First-principles data

Crystal	Symmetry	System	Theory	Remark	Result	lab value
SnGe5Se5Te	P2/m	-	SCAN+rVV10	-	reflectance at 589 nm 75.40 %; refractive index at 589 nm 4.038; extinction coefficient at 589 nm 6.347; refractive index at 193 nm 0.838; extinction coefficient at 193 nm 1.227	-
AgHg2GaTe4	I-42m	(001) in-plane biaxial strain of -2.25%	GGA-PBEsol	-	volume 31.7 Å³/atom	-
Pt5CuP	P4/mmm	-	r²SCAN	-	density of states within about 0.2 eV of the Fermi level 0.734 states/eV per atom	-
Mn5FeAu2N2	I4/mmm	-	PET-OMat-S (machine-learned potential)	-	elastic constant C44 53.63 GPa; Poisson's ratio (Hill average) 0.319; longitudinal speed of sound in a polycrystal 4.601 km/s; transverse speed of sound in a polycrystal 2.374 km/s; elastic Debye temperature 341.6 K	-
Nb2NiBi	P2_1/m	-	GGA-PBEsol	without LO-TO splitting	highest zone-center phonon frequency 232 cm-1	-
MgHfTiO5	Cmc2_1	(001) in-plane biaxial strain of +1.6%	GGA-PBEsol	-	calculated band gap 3.15 eV	-
Cs4CrTe4	I-42m	-	DFT-LDA	-	volume 43.5 Å³/atom	-
Mg5HgS4Te2	P3m1	-	GGA-PBEsol	-	elastic Debye temperature 218.6 K	-
Ba3RuSb2O6	P-3m1	-	rMS-RPBEl	doubtful: it includes the strain energy of another functional's geometry	formation energy -1.53 eV/atom	-
TlPrS2	R-3m	-	MACE-MPA-0 (machine-learned potential)	-	lowest optical phonon at the zone centre (negative if imaginary) 39.04 cm⁻¹	-
Zr2MoGe2	P4/mbm	-	r²SCAN	doubtful	elastic constant C11 203.7 GPa; elastic constant C12 205.1 GPa	-
Be2Mg3Se2Te3	R3m	-	GGA-PBEsol	-	hole mass (harmonic mean over directions) 0.441 m_e	-
Sc2FeAlC	P4/mmm	-	DFT-LDA	-	bulk modulus 145 GPa	-
Rh4Cu3Ag2	Imm2	-	vdW-DF	-	density of states within about 0.2 eV of the Fermi level 1.218 states/eV per atom	-
C5FeO5	C2/c	-1% biaxial strain in the (001) plane	r2SCAN+rVV10	-	volume 14.6 Å³/atom	unstrained C5FeO5 (C2/c): volume 16.01 Å³/atom (diffraction)
Ru4CoIr7	C2	-	r²SCAN	-	volume 13.7 Å³/atom	-
MnFePb2	P4/mmm	-	DFT-LDA	doubtful: it includes the strain energy of another functional's geometry	formation energy 0.78 eV/atom	-
TaRu	P4/mmm	+1% biaxial strain in the (100) plane	MACE-MPA-0 (machine-learned potential)	-	volume 16.2 Å³/atom	unstrained TaRu (P4/mmm): volume 15.37 Å³/atom (diffraction)
Ni2Cu	P-3m1	ε_biax = +1.5% in the (0001) plane, all other strains zero	GGA-PBEsol	-	orbital moment of the most magnetic element 0.041 μB; mean in-plane stress, positive in tension 6.840 GPa	-
Pb6Se5Te	C2/m	at 2 gigapascals	HSE	-	calculated band gap 0.69 eV	-
rock-salt mercury(II) sulfide	Fm-3m	-	HSE06+D3(BJ)	-	volume 20.1 Å³/atom	HgS (F-43m): volume 25.05 Å³/atom (diffraction)
Ca3GeO	Imma	+2% uniaxial strain along [100], other dimensions held	GGA-PBEsol	-	energy relative to the unstrained cell 3.237 meV/atom; uniaxial stress, positive in tension 2.485 GPa	-
PbCr2O5	P2_1/m	-	WC	not the ground state; doubtful: it includes the strain energy of another functional's geometry	formation energy -1.75 eV/atom	-
SrNiPdSi	P6_3mc	-	PET-OMat-S (machine-learned potential)	-	volume 20.0 Å³/atom	-
PbSn2HgTe4	P2/m	-	HSE	-	calculated band gap 0.00 eV	-
MnFe4PdPt2	Pmmm	-	GGA-PBEsol	-	density of states within about 0.2 eV of the Fermi level 0.881 states/eV per atom; spin polarisation near the Fermi level -48.65 %; largest spin moment on one atom 3.364 μB	-
NbMoTi2O8	C222	-	MACE-MPA-0 (machine-learned potential)	-	volume 13.0 Å³/atom	-
ZnPtF6	P-31c	-	HSE	-	mean electron effective mass 1.39 m_e	-
A15 elemental tantalum	-	-	HSE	-	density of states within about 0.2 eV of the Fermi level 0.344 states/eV per atom	-
CsNaBi2Ti4O12	Amm2	(001) in-plane biaxial strain of -1%	HSE	-	lattice constant a 7.536 Å; lattice constant b 7.463 Å; lattice constant c 9.969 Å; density 5.671 g/cm³; mean distance to the nearest neighbour 1.956 Å; shortest distance from Na to its first shell of neighbours 2.450 Å	-
ordered InP0.5As0.5	R-3m	-	r²SCAN	-	elastic constant C13 26.36 GPa; elastic constant C33 134.1 GPa; elastic constant C44 26.63 GPa; Poisson's ratio (Hill average) 0.268; Vickers hardness (empirical estimate) 4.666 GPa; longitudinal speed of sound in a polycrystal 4.381 km/s	-
Sn2H2Cl4	P2_1/c	(001) in-plane biaxial strain of +1%	r2SCAN+rVV10	-	volume 24.8 Å³/atom	-